First-principles data

According to isotropic Eliashberg theory in r2SCAN, GaPr4Se3 (No. 166) (spin-orbit: if heavy) has an isotropic Eliashberg Tc (r2SCAN, SOC-corrected where applicable) of 1.0 K. According to DFT (r2SCAN), the (110) surface of Y12Ni6Zn (Im-3) has an electron work function of 3.34 eV. At the DFT (r2SCAN) level, Ta3ZrN4(110) (No. 221) (remark: perhaps lowered by a distortion) shows an E_surf of 1.80 J m⁻². At the hybrid DFT (HSE06) level, zincblende GaP (No. 216) shows a calculated bandgap of 2.25 eV. Experiment gives it a band gap of 2.24 eV (p-type). According to DFT (PBEsol), Hf4N3(10-17) (No. 166) has an E_surf of 1.82 J m⁻². At the hybrid DFT (HSE06) level, Bi4O7 (No. 2) shows a calculated bandgap of 2.17 eV. Experiment gives Bi4O7 (P-1) a band gap of 1.82 eV (powder, UV-vis diffuse reflectance). According to DFT (r2SCAN), Ga5Co6Cr (No. 65) has a magnetic moment of 0.00 μB/atom. According to hybrid DFT (HSE06), kesterite ZnAg2GeS4 has an n-type Fermi surface complexity factor Nv*K* from HSE06 of 0.9, a me* (HSE06, lightest direction) of 0.21 m0, a maximum eigenvalue of the electron effective mass tensor at the HSE06 level of 0.21 m0, a minimum vertical separation between the two lowest conduction bands near the CBM (HSE06) of 1.48 eV, an assured electron complexity factor (HSE06) of 0.9 and an assured electron DOS mass mde calculated with the HSE06 hybrid functional of 0.20 m0. According to r2SCAN+rVV10, Ba4Sb2O (No. 107) has a volume of 36.0 Å³ per atom. Measurements on Ba4Sb2O (I4/mmm) find a volume of 33.55 Å³/atom (diffraction). At the r2SCAN+rVV10 level, Al4Se3S2 (No. 12) shows a bulk elastic modulus of 67 GPa. According to DFT (r2SCAN), FeBi2S4 (No. 62) has a bulk elastic modulus of 37 GPa. At the DFT (r2SCAN) level, Ti8C4N (No. 166) shows a magnetic moment of 0.00 μB/atom. At the Boltzmann equation in r2SCAN level, Mo2Ba3O9 (No. 167) shows a fraction of the phonon thermal conductivity carried by interband tunneling at room temperature (r2SCAN BTE) of 38.68 %, a maximum-to-minimum directional phonon thermal conductivity ratio at room temperature from the r²SCAN functional of 1.28, a lattice thermal conductivity along the least conductive direction at room temperature (r2SCAN) of 1.08 W/(m·K), a mean relative phonon linewidth at room temperature (r2SCAN) of 6.7 % and a r2SCAN BTE lattice thermal conductivity at room temperature, averaged over x, y and z of 1.18 W/(m·K). At the DFT (r2SCAN) level, CrP2O7 (No. 4) shows a bulk elastic modulus of 71 GPa. At the r2SCAN+U level, Li2NiTi4O4(PO4)4 (P-1) shows a volume of 11.0 Å³ per atom. According to Kwant, on bands from HSE06 with spin-orbit coupling, Mg4SiS6 (Cc) (remark: or less) has a peak forward tunneling current density of -6 log₁₀ of A/cm² and a tunnelling current at a reverse bias of 0.3 V of -6 log₁₀ of A/cm². According to DFT (r2SCAN), Nb2AcCsO7 (No. 123) has a formation energy of -3.12 eV/atom. At the r2SCAN+rVV10 level, In2Te5(I) shows a volume of 35.1 Å³ per atom. Experimentally, In2Te5 (C2/c) has a volume of 35.19 Å³/atom (diffraction). At the DFT (r2SCAN) level, GaFe3Si2(110) (No. 123) (without spin polarization) shows an E_surf of 2.15 J m⁻². According to hybrid DFT (HSE06), TiCu3CsSe4 (No. 11) has a calculated bandgap of 2.12 eV. According to r2SCAN+rVV10, In4HgP4S (No. 8) has a formation energy of -0.34 eV/atom. At the r2SCAN+U level, FeMg30GeO32 (No. 123) shows a volume of 9.5 Å³ per atom. According to Boltzmann equation in r2SCAN+U, Lu2MnTiO6 (P21/c) (remark: without scattering by spins) has a κL,max/κL,min at room temperature from the r²SCAN+U phonon BTE of 1.20, a lattice thermal conductivity along the least conductive direction at room temperature (BTE, r2SCAN+U) of 2.07 W/(m·K), an orientation-averaged phonon thermal conductivity at room temperature from r²SCAN+U Boltzmann transport calculations of 2.22 W/(m·K) and a mean phonon thermal conductivity κph at room temperature and 50 nm grain size calculated using r2SCAN with a Hubbard U correction of 1.7 W/(m·K). According to Boltzmann equation in r2SCAN+rVV10, HgIn4As4Se (R3m) has a fraction of the phonon thermal conductivity carried by interband tunneling at room temperature (r2SCAN BTE) of 3.50 % and a mean ratio of phonon line width to phonon frequency at room temperature (DFT-BTE, r2SCAN) of 2.69 %.